First-principles data

According to HSE12s, PtTa2Te6 (space group C2/m) (at 2 GPa) has a density of states within about 0.2 eV of the Fermi level of 0.326 states/eV per atom.
According to LDA, CZTS (space group C2) has a volume of 19 Å³/atom. Experiment gives Cu2ZnSnS4 (I-4) a volume of 20.02 Å³/atom (293 K, diffraction).
According to LDA, Ga2Al6P6BiSb (space group Cm) (at 0.5 GPa) (remark: doubtful: the average over energy may be far from the value at the Fermi level itself, and can even change the other way) has a density of states within about 0.4 eV of the Fermi level of 0.111 states/eV per atom.
According to BEEF-vdW, ScCa2TaO6 (space group Fm-3m) has an electron effective mass of 0.59 m_e.
At the PBEsol level, TiPdGe (space group P-6m2) shows a volume of 15 Å³/atom. As measured, TiPdGe (P-62m) has a volume of 15.52 Å³/atom (293 K, diffraction).
According to r2SCAN+rVV10, NiCo6Ag (space group P4/mmm) (at 9 GPa) has a density of states within about 0.2 eV of the Fermi level of 0.739 states/eV per atom, a spin polarisation near the Fermi level of -66.13 % and a largest spin moment on one atom of 1.986 μB.
According to PET-MAD-S 1.6 (machine-learned potential), Pd5AuSb (space group P4/mmm) has a bulk modulus of 144 GPa.
According to revTPSS, MgPtGa (space group P-6m2) (remark: doubtful: the cell isn't fully relaxed) has a reflectance at 589 nm of 55.87 %, a refractive index at 589 nm of 3.535, an extinction coefficient at 589 nm of 3.388, a refractive index at 193 nm of 1.369 and an extinction coefficient at 193 nm of 1.976.
According to PBEsol, AgPAsN (space group C2) (ordered C2 structure with 36% unlike-atom pairs) has a formation energy of 0.1 eV/atom.
According to r2SCAN, Sr2Sc2O5 (space group P4/mmm) (remark: doubtful) has a hole mass (harmonic mean over directions) of 1.182 m_e.
According to r2SCAN, WCo7 (space group Fm-3m) has an elastic constant C44 of 157.2 GPa, a largest spin moment on one atom of 2.128 μB, an orbital moment of the most magnetic element of 0.062 μB, a Poisson's ratio (Hill average) of 0.331, a longitudinal speed of sound in a polycrystal of 5.684 km/s and a transverse speed of sound in a polycrystal of 2.858 km/s.
At the HSE06 level, chalcopyrite copper indium telluride (under biaxial strain of -2% in the (001) plane) shows a volume of 30 Å³/atom. Experimentally, unstrained CuInTe2 (I-42d) has a volume of 29.33 Å³/atom (diffraction).
According to LAK, WMo2Co2 (space group I4mm) has a magnetic moment of 0.5 μB/atom.
According to PBEsol, Cs2CdSnTeSe3 (space group Cm) (at the lattice parameters of Cs2ZnSnTeSe3) (remark: doubtful) has an electron effective mass of 0.47 m_e.
According to HSE06, CoNi3Si4 (space group R3) (+3% biaxial strain in the (11-20) plane) has a density of states within about 0.2 eV of the Fermi level of 0.178 states/eV per atom.
According to LDA, Au7Ni2In2 (space group C2/m) has a density of states within about 0.4 eV of the Fermi level of 0.832 states/eV per atom.
At the LDA level, Cu2InBS4 (space group I-4) (remark: doubtful: it includes the strain energy of another functional's geometry) shows a formation energy of -0.5 eV/atom.
According to HSE06, Ni5GaSe2 (space group I4/mmm) (-3% biaxial strain in (001), no Poisson relaxation) has a computed band gap of 0.0 eV.
According to HSE06, SrPdSi2 (space group Cmcm) has a formation energy of -0.6 eV/atom.
According to PBEsol, strontium orthogermanate (space group I4/mmm) has a shear modulus (Hill average) of 77.30 GPa, a Young's modulus (Hill average) of 193.3 GPa, a Poisson's ratio (Hill average) of 0.250, a longitudinal speed of sound in a polycrystal of 6.369 km/s, a transverse speed of sound in a polycrystal of 3.675 km/s and an elastic Debye temperature of 517.6 K.
At the HSE06 level, auricupride (AuCu3) (+3.6% [001]/[110] shear strain) shows a computed band gap of 0.0 eV. Experimentally, unstrained AuCu3 (Pm-3m) has a band gap of 0 eV (a metal, no gap).
According to PET-OMAD-S (machine-learned potential), ZrCoGe (space group Pnma) (-1% uniaxial strain parallel to [010]) has an energy relative to the unstrained cell of 0.592 meV/atom and a uniaxial stress, positive in tension of -1.238 GPa.
At the LDA level, NbRu3 (space group I4/mmm) (remark: doubtful: it includes the strain energy of another functional's geometry) shows a formation energy of -0.1 eV/atom.
At the r2SCAN level, SrHgGeSe4 (space group Ama2) (at 1 GPa) shows an electron effective mass of 0.46 m_e.